First-principles data

We ran r²SCAN on Sn2GaFe3 (P6/mmm, no. 191) and found that its bulk modulus K is 107 GPa. When Ga4Rh4Sr3 (I-43m, no. 217) is calculated with r²SCAN, the bulk modulus K is 92 GPa. We ran r²SCAN on Zn3Ta2O8 (C2/c) and found that its bulk modulus K is 132 GPa. When Ni4Cu3ErO12 (Im-3, no. 204) is calculated with r²SCAN, the bulk modulus K is 230 GPa. When Ga7Cu5La (Imm2, no. 44) is calculated with r²SCAN, the bulk modulus K is 104 GPa. When Ti3ScC4 (Pm-3m, no. 221) is calculated with r²SCAN, the bulk modulus K is 233 GPa. We ran r²SCAN on GaAuLi (P63/mmc, no. 194) and found that its bulk modulus K is 77 GPa. When Ga3LaBaO7 (Cmm2, no. 35) is calculated with r²SCAN, the bulk modulus K is 105 GPa. We ran r²SCAN on pyrochlore Mo2Gd2O7 and found that its bulk modulus K is 199 GPa. When it is measured, the bulk modulus is 151.8 GPa (powder, 295 K, synchrotron XRD in a diamond anvil cell). We ran r²SCAN on Ga3Fe3Mn2 (Pmmm, no. 47) and found that its bulk modulus K is 121 GPa. We ran r2SCAN+rVV10 on Sn2Bi2Te5 (P-3m1, no. 164) and found that its bulk modulus K is 34 GPa. When ordered Mg0.2Hg0.8S (I-4m2, no. 119) is calculated with r2SCAN+rVV10, the bulk modulus K is 62 GPa.